DFT results

[PBEsol] ZnGeN2 [Pmn21]: density = 5.962 g/cm³, mean distance to the nearest neighbour = 1.873 Å
[HSE06@PBE] β-gallium(II) sulfide, (0001)-plane biaxial strain: -1.5%: theoretical band gap = 2.40 eV; vs experiment: unstrained GaS (P63/mmc): band gap = 2.5 eV
[PBE] YMg2PO6 [Cc, monoclinic]: volume = 11.6 Å³/atom
[PBE] ordered Hf0.5Zr0.5N [C2/m, monoclinic], -1.5% axial strain in the [001] direction: longest distance from N to its first shell of neighbours = 2.305 Å, mean transverse strain = 0.327 %
[PBEsol] W (tungsten): elastic constant C44 = 152.9 GPa, Poisson's ratio (Hill average) = 0.291, longitudinal speed of sound in a polycrystal = 5.246 km/s, transverse speed of sound in a polycrystal = 2.848 km/s, elastic Debye temperature = 377.9 K; vs experiment: C44 = 151.5 GPa (single crystal), Poisson's ratio = 0.288 (bcc alpha-W, surface Brillouin spectroscopy), longitudinal speed of sound = 5200 m/s (typical value), transverse speed of sound = 2.89 km/s (ultrasonic), Debye temperature = 310 K (bcc, 298 K)
[HSE06@PBE] SnSe (tin selenide), 2D slab, biaxially strained in plane by +4.8%: electron affinity = 3.51 eV
[EAM (force field)] NiMo3 [Pm-3m, cubic]: volume = 15.8 Å³/atom
[LAK] Pt2Mn3Mo3 [P-6m2, hexagonal]: density of states within about 0.2 eV of the Fermi level = 0.833 states/eV per atom
[PBE] LuLaTe6, sheet, -0.75% biaxial strain in its plane: mean distance to the nearest neighbour = 3.129 Å, height between the outermost atoms = 9.380 Å, shortest distance from Te to its first shell of neighbours = 3.060 Å, longest distance from Te to its first shell of neighbours = 3.414 Å
[PBE] Ga4P2AsSb [Amm2] (remark: without LO-TO splitting): top optical phonon = 329 cm-1
[r²SCAN] Al2RuNi [P4/mmm, tetragonal]: energy of formation = -0.75 eV/atom
[PBE+D3(BJ)] Ti2S3Se [P3m1]: density of states within about 0.2 eV of the Fermi level = 0.234 states/eV per atom
[r²SCAN] θ-tantalum nitride (remark: without LO-TO splitting): top optical phonon = 548 cm-1
[r²SCAN] zinc-blende germanium carbide [F-43m, cubic]: static permittivity = 10.5
[PBEsol] ordered Hf0.5Zr0.5VO4 [Pm, monoclinic]: net moment = 0.17 μB/atom
[LDA] ordered GeS0.25Se0.5Te0.25 [Pmmm, orthorhombic] (remark: doubtful: it includes the strain energy of another functional's geometry): energy of formation = -0.21 eV/atom
[GFN1-xTB (tight binding)] hcp Ag [P63/mmc], started as hcp: elastic Debye temperature = 208.1 K; vs experiment: Ag (Fm-3m): Debye temperature = 215 K (representative value)
[PBEsol] GeSSe, 2D slab, biaxially strained in plane by -0.8%: energy relative to the unstrained cell = 1.273 meV/atom
[PET-OMat-S (machine-learned potential)] GaP (gallium phosphide), constrained to the GaAs lattice: longitudinal speed of sound in a polycrystal = 5.137 km/s, transverse speed of sound in a polycrystal = 3.437 km/s, elastic Debye temperature = 388.6 K; vs experiment: unstrained GaP (F-43m): longitudinal speed of sound = 6.32 km/s (298 K), transverse speed of sound = 3.75 km/s; unstrained GaP (zincblende, F-43m): Debye temperature = 450 K
[SevenNet-l3i5 (machine-learned potential)] AgPO3 (silver metaphosphate) [R3m, rhombohedral]: energy of formation = -1.25 eV/atom
[TPSS] AgNi4Pt2Fe5 [Pmm2, orthorhombic], [010]–[001] shear strain: +2.25%: net moment = 1.41 μB/atom
[PBE] MnNa2Cl4 [Pbam, orthorhombic], +1.5% axial strain in the [001] direction: lattice constant a = 6.959 Å, lattice constant b = 11.95 Å, lattice constant c = 3.930 Å, density = 2.466 g/cm³, mean distance to the nearest neighbour = 2.624 Å, shortest distance from Mn to its first shell of neighbours = 2.485 Å; vs experiment: MnNa2Cl4 (Pbam): a = 6.93, b = 11.86, c = 3.86 Å (diffraction, on the paper's own axes); unstrained MnNa2Cl4 (Sr2PbO4 type, Pbam): density = 2.53 g/cm³ (single crystal, flotation in toluene)
[PBE] CoFe3B4 [Pm]: net moment = 0.43 μB/atom
[GLLB-SC] ordered Ge0.5Si0.5C [P-4m2, tetragonal]: theoretical smallest direct gap = 2.908 eV